Computed values

Formula & Symmetry & experiment & Theory & Theoretical electronic band gap from the dielectric-dependent range-separated hybrid DD-RSH-CAM [eV] \\
\hline
Ba5Nb3O12F & P63/m & - & DD-RSH-CAM & 7.93 \\
Mg4TeSe3 & P-43m & - & DD-RSH-CAM & 3.81 \\
Pb2O3 (lead sesquioxide) & P21/c & - & DD-RSH-CAM & 2.52 \\
beta-trilithium phosphate & Pmn21 & Li3PO4 (Pnma): optical gap = 8.37 eV (single crystal, 78 K, optical absorption edge at K = 100 cm-1) & DD-RSH-CAM & 10.93 \\
PbMgI4 & P2/m & - & DD-RSH-CAM & 3.76 \\